DFT results

Al₄CoLa (space group Pmma) was studied in DFT-PBEsol, where its atomic volume equals 17.7 Å³/atom. Experiment gives it a volume of 18.40 Å³/atom (diffraction).
A sheet of MoWS₂Se₂ (+3.2% uniaxial strain along a shortest lattice vector, other dimensions held) was studied in DFT-PBE, where its ionization energy equals 5.50 eV.
Within DFT-HSE06, YSiGeTaO8 (space group I-4m2) is found to have a calculated direct band gap of 5.249 eV.
Within revTPSS, Ni₃CoSiGe₃ (space group Pm) (remark: doubtful: it includes the strain energy of another functional's geometry) is found to have a formation energy per atom of -0.43 eV per atom.
Within DFT-PBEsol, In4PAsSb2 (space group Cm) (+3% biaxial strain in the (001) plane) is found to have an E(ε) − E(0) of 12.68 meV per atom and an average in-plane stress (tensile positive) of 2.177 GPa.
Pt3NiSi4 (space group Cmc21) (-1% biaxial strain in the (001) plane) was studied in SevenNet-0 (machine-learned potential), where its atomic volume equals 14.6 Å³/atom.
Within DFT-r2SCAN, gamma-MgH2 (space group Pbcn) (started as Pbcn) is found to have an atomic volume of 9.9 Å³/atom. As measured, MgH2 (P42/mnm) has a volume of 10.27 Å³/atom (diffraction).
Within DFT-HSE06, HgCdSe₂ (space group P3m1) is found to have a calculated bandgap energy of 0.20 eV.
TiVCN (space group P4/mmm) (+2.4% shear strain between [001] and [110]) was studied in DFT (LDA), where its mean density of states in a window of roughly ±0.2 eV centred on E_F equals 0.513 states/eV per atom, its Fermi velocity averaged over the Fermi surface equals 5.017 10⁵ m/s, its E(ε) − E(0) equals 3.360 meV per atom and its shear stress component equals 5.065 GPa.
Within DFT-PBEsol, YSc2Al2N5 (space group R3m) (R3m order with 10% unlike pairs) is found to have a mean density of states in a window of roughly ±0.4 eV centred on E_F of 0.040 states/eV per atom and an energy relative to the R3m ordering with 20% unlike pairs of 3.283 meV per atom.
ZnMg₃O₄ (space group Pmmm) was studied in PW91, where its calculated bandgap energy equals 3.05 eV.
GeSiO₄ (space group Cmmm) (+1.5% uniaxial strain along [100]) was studied in vdW-DF-C09, where its E(ε) − E(0) equals 2.810 meV per atom and its uniaxial tensile stress (negative in compression) equals 6.697 GPa.